Calculated properties

| formula | symmetry | system | functional | remark | result | observed |
|---|---|---|---|---|---|---|
| WIr | P4/mmm | - | GAM | - | V/N 14.9 A^3/atom | WIr (Pmma): volume 14.78 Å³/atom (diffraction) |
| Pb4CdTe5 | C2/m | (100) surface, 15.4 Å film | PBEsol | - | VBM depth below vacuum 4.43 eV | - |
| PtS | P42/mmc | - | r2SCANh+SOC | - | theoretical widest DOS gap near the Fermi level EF 1.371 eV; theoretical gap between the highest occupied and lowest unoccupied levels 1.371 eV | optical gap 0.8 eV (300 K, direct) |
| Nb2MoCN2 | P3m1 | neutral C monovacancy, 24-atom supercell | r2SCAN+rVV10 | - | near-Fermi-level density of states (DOS, window half-width ≈ 0.4 eV) 0.356 states/eV per atom | - |
| La2PdSi3 | Fmmm | Ca substituting for La (next to 4 Pd and 8 Si), 1 in 8 | r2SCAN+SOC | doubtful: it includes the strain energy of another functional's geometry | substitution energy E_sub 0.66 eV | - |
| SrLaAu3(010) surface | Cmcm | 14.3 Å thick layer | PBEsol | doubtful | E_vac − EF 2.72 eV | - |
| AuNiBi2 | P-3m1 | - | PBEsol | - | incompressibility 96 GPa | - |
| MgCd3SSe3 | Cm | - | HSE06 | - | effective mass of electrons 0.15 m₀ | - |
| Ga3AlP4 | P3m1 | neutral Ga antisite on the P site (site 3 of 8), 48-atom supercell, elemental reference states | PBEsol | - | defect formation energy 2.49 eV | - |
| TaNbC | P3m1 | vanadium replacing Nb, dopant: V, 11.1% | LAK | - | near-Fermi-level density of states (DOS, window half-width ≈ 0.4 eV) 0.274 states/eV per atom | - |
| PdAgO2(100) surface | C2/m | 5.7 Å thick layer | r2SCAN | - | theoretical Eg 0.44 eV | - |
| Na3NbSe4 | I-43m | - | PBEsol | without LO-TO splitting | maximum zone-center phonon frequency (no LO-TO splitting) 295 cm-1 | - |
| KAl2NbO6(001) surface | C2/c | 11.3 Å thick layer | HSE06 | - | theoretical Eg 3.84 eV | - |
| Ta2AlC MAX phase | - | - | r2SCAN+SOC | - | near-Fermi-level density of states (DOS, window half-width ≈ 0.4 eV) 0.290 states/eV per atom | - |
| Ti2WMoSe8 | Imm2 | Cl replacing Se (site 3 of 4), sublattice concentration 1/16 | PET-OMat-S (machine-learned potential) | doubtful: it includes the strain energy of another functional's geometry | substitution energy E_sub -1.23 eV | - |
| La3SnSb2 | Immm | - | PET-MAD-S 1.6 (machine-learned potential) | - | lowest zone-centre optic mode frequency (negative when imaginary) 58.11 cm-1 | - |
| MgZr2Au3 | - | (101) film, approximately 12 Å in thickness, {301}-oriented with respect to the parent tetragonal axes | PBEsol | - | theoretical Eg 0.00 eV | - |
| Bi(10-10) surface | P63/mmc | 9.3 Å thick layer | PET-OMat-S (machine-learned potential) | - | E_surf 0.33 J/m2 | Bi (phase not stated): mean surface energy 0.55 J/m² (523 K, approximate value) |
| VAl5(10-10) surface | P6322 | 4.2 Å thick layer | r2SCAN+D3(BJ) | - | net spin moment 0.45 μB per atom | - |
| Pb3Sn2SSe4 | I4/mmm | neutral Se antisite on the Pb site (next to 6 Se), 30-atom supercell, elemental reference states | vdW-DF-cx | doubtful: it includes the strain energy of another functional's geometry | defect formation energy 2.22 eV | - |
| HfPt2Ni | P4/mmm | Fe substituting for Hf, 1 in 8 | r2SCAN+rVV10 | - | near-Fermi-level density of states (DOS, window half-width ≈ 0.4 eV) 0.338 states/eV per atom; spin polarization ratio near the Fermi energy -28.66 %; net magnetic moment of the simulation cell (spin only) 4.932 μ_B; maximum local spin moment 3.644 μ_B | - |
| MgAs3P | Pc | - | HSE06 | - | V/N 22.4 A^3/atom | - |
| Ba3Ti2O7 | I4/mmm | - | HSE06 | - | V/N 14.1 A^3/atom | - |
| W3MoGe4Si4 | P4mm | neutral Ge monovacancy (next to 1 Ge, 4 Si and 5 W), 48-atom supercell | PBEsol | - | near-Fermi-level density of states (DOS, window half-width ≈ 0.4 eV) 0.250 states/eV per atom | - |